Simulation summary

Task: estimate the PET-MAD-S 1.6 (machine-learned potential) result for LiYRhP (space group #216).
Answer: min. optical phonon freq. at Γ (imag. as negative) 120.5 cm^-1

Task: estimate the r2SCAN result for HfTiTaSn (space group P4mm).
Answer: E<sub>form</sub> -0.2 eV/atom

Task: estimate the HSE06 result for TaCrC (space group #156) ((11-20)-plane biaxial strain: +1.5%).
Answer: average DOS within approximately ±0.2 eV of the Fermi level 0.304 states/eV per atom, average v<sub>F</sub> 5.353 10⁵ m/s, strain energy per atom 9.170 meV atom⁻¹ and average in-plane stress (tensile positive) 8.321 GPa

Task: estimate the HSE06 result for Cs2Ag3H5 (space group C2/m).
Answer: calculated energy band gap 2.0 eV

Q: What does HISS give for MgHfZn (space group #129)?
A: The min. optical phonon freq. at Γ (imag. as negative) is 92.12 cm^-1.

Task: estimate the r2SCAN result for Sc2Ni4BCSi2 (space group Amm2).
Answer: min. optical phonon freq. at Γ (imag. as negative) 118.7 cm^-1

Q: What does PBEsol give for BaAl<sub>2</sub>H<sub>2</sub> (space group #164) (remark: doubtful)?
A: The direction-averaged Drude plasma frequency is 1.667 eV, the intraband plasma energy for polarisation parallel to the basal plane is 1.759 eV, the intraband plasma frequency ω<sub>p</sub> (E ∥ c) is 1.464 eV, the ⟨ρλ⟩ (orientational average) is 103.0 10⁻¹⁶ Ω m², the in-plane ρλ product is 94.39 10⁻¹⁶ Ω m² and the ρλ product along [001] is 126.0 10⁻¹⁶ Ω m².

Task: estimate the HISS result for In<sub>2</sub>Ga<sub>2</sub>STe<sub>3</sub> (space group #156).
Answer: calculated energy band gap 1.2 eV

Q: What does rev-vdW-DF2 give for Re<sub>3</sub>S<sub>5</sub>Te (space group #8)?
A: The calculated energy band gap is 0.0 eV.

Task: estimate the PBEsol result for Hf<sub>3</sub>W<sub>2</sub> (space group #166) (same cell size and shape as Ta<sub>3</sub>W<sub>2</sub>) (remark: without LO-TO splitting).
Answer: highest-frequency Γ mode without LO–TO splitting 188 cm^-1

In experiments on ZrO2 (P21/c), the volume is 11.88 Å³/atom (diffraction).
Task: estimate the rigid-ion Morse (force field) result for baddeleyite (ZrO<sub>2</sub>).
Answer: volume per atom 12 Å^3/atom

Task: estimate the optB88-vdW result for WNi<sub>2</sub> (space group #71) (remark: doubtful: it includes the strain energy of another functional's geometry).
Answer: E<sub>form</sub> -0.1 eV/atom

Task: estimate the vdW-DF2 result for WRu<sub>2</sub>Cu (space group #225) (remark: doubtful: it includes the strain energy of another functional's geometry).
Answer: E<sub>form</sub> 0.2 eV/atom

Q: What does LDA give for ordered Si<sub>0.5</sub>Sn<sub>0.5</sub> (space group #186) (1 GPa)?
A: The volume per atom is 25 Å^3/atom.

Task: estimate the PBEsol result for Sc<sub>4</sub>MoAl<sub>3</sub> (space group #139).
Answer: volume per atom 19 Å^3/atom

Task: estimate the HISS result for HgBe<sub>3</sub>S<sub>2</sub>Se<sub>2</sub> (space group #35).
Answer: calculated energy band gap 3.2 eV

Task: estimate the BEEF-vdW result for Mg<sub>2</sub>Ru<sub>3</sub>In (space group #65).
Answer: volume per atom 16 Å^3/atom

Q: What does EAM (force field) give for B20 PtAl (space group P213) (+2.25% shear strain between [110] and [001])?
A: The min. optical phonon freq. at Γ (imag. as negative) is 45.87 cm^-1.

Q: What does HSE06 give for HfCu<sub>3</sub>S<sub>4</sub> (space group #215)?
A: The volume per atom is 22 Å^3/atom.

Task: estimate the r2SCAN+D3(BJ) result for Bi<sub>4</sub>S<sub>3</sub> (space group #166).
Answer: volume per atom 29 Å^3/atom

Task: estimate the LAK result for Rb<sub>2</sub>HfCl<sub>6</sub> (space group #164) (remark: doubtful: it includes the strain energy of another functional's geometry).
Answer: E<sub>form</sub> -2.4 eV/atom

Task: estimate the AM05 result for IrNiSi<sub>4</sub> (space group #123).
Answer: volume per atom 14 Å^3/atom

Q: What does MACE-MPA-0 (machine-learned potential) give for Pd2GeSi (space group Fm-3m)?
A: The min. optical phonon freq. at Γ (imag. as negative) is 71.96 cm^-1.

Task: estimate the r2SCAN result for LuScGe<sub>2</sub> (space group #38).
Answer: average DOS within approximately ±0.2 eV of the Fermi level 0.436 states/eV per atom, average v<sub>F</sub> 5.201 10⁵ m/s, direction-averaged Drude plasma frequency 4.066 eV and ⟨ρλ⟩ (orientational average) 16.65 10⁻¹⁶ Ω m²

Measurements on CuAlS2 (I-42d) find a volume of 18.57 Å³/atom (diffraction).
Task: estimate the r2SCAN+D4 result for CuAlS2 (space group P63/mmc).
Answer: volume per atom 18 Å^3/atom

Q: What does optB88-vdW give for TiS<sub>2</sub> (space group #87)?
A: The calculated min. direct gap is 0.459 eV.

Task: estimate the PET-OMat-S (machine-learned potential) result for CeCuGe (space group #194) (remark: without LO-TO splitting).
Answer: highest-frequency Γ mode without LO–TO splitting 225 cm^-1

Task: estimate the r2SCAN+D4 result for RbCl<sub>2</sub> (space group #139).
Answer: min. optical phonon freq. at Γ (imag. as negative) 26.81 cm^-1, mean electronic dielectric constant ε<sub>∞</sub> 2.994, long-wavelength index of refraction (isotropic average) 1.730 and birefringence Δn (n<sub>e</sub> − n<sub>o</sub>) 0.699

Task: estimate the PBE0 result for ScZnAlO<sub>4</sub> (space group #160) (ε_[0001] = -3.6%, uniaxial).
Answer: calculated min. direct gap 5.954 eV

Task: estimate the PBEsol result for Sc2GaZr3N6 (space group C2/m).
Answer: E<sub>form</sub> -1.6 eV/atom

Q: What does HSE06 give for LaPtAs (space group #109) ((110)-plane biaxial strain: +3%)?
A: The average DOS within approximately ±0.2 eV of the Fermi level is 0.325 states/eV per atom, the strain energy per atom is 21.99 meV atom⁻¹ and the average in-plane stress (tensile positive) is 4.930 GPa.

Q: What does optB88-vdW give for Ni<sub>2</sub>SnIn (space group #123) (remark: without LO-TO splitting)?
A: The highest-frequency Γ mode without LO–TO splitting is 180 cm^-1.